DFT results

RPBE run on B2 NiMn [Pm3̄m] finished: volume = 12.9 A^3/atom; vs lab value: volume = 13.23 Å³/atom (diffraction)
PBEsol run on trigonal CaMn₂SbBi [P3m1], +1.6% strain along [112̄0], no Poisson relaxation finished: net magnetization = 0.00 μB/atom
RPBE run on tetragonal CdSnS₂ [P4mm], under 1 GPa pressure finished: computed electronic band gap = 0.00 eV
PET-OMat-S (machine-learned potential) run on rhombohedral Li₃Fe₃NbO₈ [R3̄m], +1.5% uniaxial strain parallel to [0001] finished: E(ε) − E(0) = 0.937 meV/atom, stress along the uniaxial loading direction (positive for tension) = 1.871 GPa
r2SCAN run on trigonal AlTa [P3m1] finished: density of electronic states g(E) within roughly 0.2 eV on either side of the Fermi level = 0.656 states/eV per atom
PBE run on orthorhombic ordered Ta₀.₅Nb₀.₅O₂ [Cmmm], under 10 GPa pressure finished: density of electronic states g(E) within roughly 0.2 eV on either side of the Fermi level = 0.456 states/eV per atom
PBEsol run on rhombohedral ordered RuGe₀.₂₅Si₀.₇₅ [R3], biaxially strained by +3.6% in the (112̄0) plane finished: computed electronic band gap = 0.00 eV
LDA run on trigonal Ni₂In₃ [P3̄m1], biaxially strained by +1% in the (0001) plane finished: density of electronic states g(E) within roughly 0.2 eV on either side of the Fermi level = 0.344 states/eV per atom, mean in-plane stress (negative in compression) = 2.149 GPa